Simulation summary

## ZnSnP₂ (P4̄m2), +2% biaxial strain in the (001) plane, other dimensions held
DFT-HSE06 results
calculated minimum direct band gap: 1.207 eV
measured: unstrained ZnSnP2 (I-42d): band gap = 1.67 eV (295 K, band-to-band photoluminescence)

## SrCa2TeO6 (R-3)
QSGW results
calculated minimum direct band gap: 7.539 eV

## ordered MgHf₀.₅Zr₀.₅N₂ (P2/m), +3.6% biaxial strain in the (010) plane, other dimensions held
DSH results
calculated minimum direct band gap: 2.247 eV

## LiSb₃O₄Cl₂ (Amm2)
DFT-r2SCAN results
calculated minimum direct band gap: 2.995 eV

## MgZnHg₄Se₄Te₂ (Cm), at 2 GPa
DFT-r2SCAN results
calculated minimum direct band gap: 0.347 eV

## SnO (Pca2₁), at 2 GPa
HISS results
calculated minimum direct band gap: 3.059 eV
measured: SnO (P4/nmm) at ambient pressure: smallest direct gap = 2.27 eV

## CsTiO₆Cl (P312)
DFT-HSE06 results
calculated minimum direct band gap: 3.032 eV

## Na₂LiSbS₄ (P4̄2m)
DSH+SOC results
calculated minimum direct band gap: 6.243 eV

## ordered ZnS₀.₇₅Se₀.₂₅ (Pmn2₁)
M06-2X results
calculated minimum direct band gap: 6.041 eV

## Cd3Mg2SSe4 (R3m)
DFT-HSE06 results
calculated minimum direct band gap: 1.970 eV
directionally averaged hole effective mass (harmonic mean): 0.438 m_0

## ordered Si₀.₅Ge₀.₅ (Pmma)
DFT-PBEsol results
calculated minimum direct band gap: 0.481 eV

## Ca₃SbBrCl₂ (P4/mmm)
DFT-HSE06 results
calculated minimum direct band gap: 2.581 eV

## SrSc₂Se₄ (Fd3̄m), on the lattice of SrLu2Se4
B1WC results
calculated minimum direct band gap: 2.706 eV

## Ge₃S₂Se (Cmcm)
DFT-HSE06 results
calculated minimum direct band gap: 0.598 eV

## ordered InP₀.₇₅Sb₀.₂₅ (I4̄2m)
HISS results
calculated minimum direct band gap: 1.211 eV

## In₂C₃N₆ (C2/m), +3% uniaxial strain along [100], other dimensions held
optB88-vdW results
calculated minimum direct band gap: 1.397 eV

## InAl3N3P (Pm)
DFT-HSE06 results
calculated minimum direct band gap: 0.723 eV

## ordered In₀.₂₅Al₀.₇₅P₀.₅Sb₀.₅ (R3m)
optB88-vdW results
calculated minimum direct band gap: 0.428 eV

## Na2Ga2Se3Te (C2)
DFT-PBEsol results
calculated minimum direct band gap: 1.676 eV

## KCaSb (P6₃/mmc), on the lattice of KSrSb
DFT-HSE06 results
calculated minimum direct band gap: 0.887 eV

## NaAlMo₂O₈ (P3̄m1)
LC-ωPBE results
calculated minimum direct band gap: 11.33 eV
isotropic shear modulus μ (Hill approximation): 34.89 GPa
isotropic Young's modulus in the Voigt–Reuss–Hill (VRH) scheme: 86.26 GPa
elastic stiffness coefficient c11: 160.6 GPa
elastic stiffness coefficient c12: 68.37 GPa
elastic stiffness coefficient c13: 22.10 GPa
measured: NaAlMo2O8 (monoclinic, C2/c): optical gap = 4.5 eV (ceramic, diffuse reflectance)

## HgBe5S3Se3 (P3m1)
evGW0@r²SCAN results
calculated minimum direct band gap: 2.623 eV

## ordered In₀.₅Ga₀.₅S₀.₂₅Te₀.₇₅ (P3m1), +3% biaxial strain in the (0001) plane
HISS results
calculated minimum direct band gap: 0.822 eV

## cubic BAs (F-43m), +1.6% uniaxial strain along [110]
DFT-PBEsol results
calculated minimum direct band gap: 3.080 eV
measured: unstrained BAs (zinc blende, F-43m): smallest direct gap = 4.12 eV (300 K, spectroscopic ellipsometry)

## ordered Ca₀.₂₅Sr₀.₇₅S (P4/mmm)
LDA (VWN) results
calculated minimum direct band gap: 2.260 eV

## Cd₄Hg₂STe₅ (P3m1), +2% biaxial strain in the (0001) plane, other dimensions held
DFT-HSE06 results
calculated minimum direct band gap: 0.422 eV
elastic strain energy: 7.751 meV per atom
average of the two in-plane principal stresses (tension taken as positive): 1.753 GPa

## LiAlS₂ (P3̄m1)
DFT-HSE06 results
calculated minimum direct band gap: 4.415 eV

## ordered Ga₀.₂Al₀.₈As₀.₈P₀.₂ (I4̄m2)
DFT-HSE06 results
calculated minimum direct band gap: 2.143 eV

## CdZn₂S₂Se (C222), +0.5% biaxial strain in the (001) plane
DFT-HSE06 results
calculated minimum direct band gap: 1.800 eV
elastic strain energy: 0.358 meV per atom
average of the two in-plane principal stresses (tension taken as positive): 0.557 GPa

## Hf₂SnS₂Se₄ (P3m1), -3% biaxial strain in the (0001) plane
MS1 results
calculated minimum direct band gap: 1.370 eV

## ordered Mg₀.₈Zn₀.₂O (R3̄m), -0.8% biaxial strain in the (0001) plane
DFT-HSE06 results
calculated minimum direct band gap: 5.383 eV

## LaTlOSe₂ (Aem2)
PBE0 results
calculated minimum direct band gap: 2.331 eV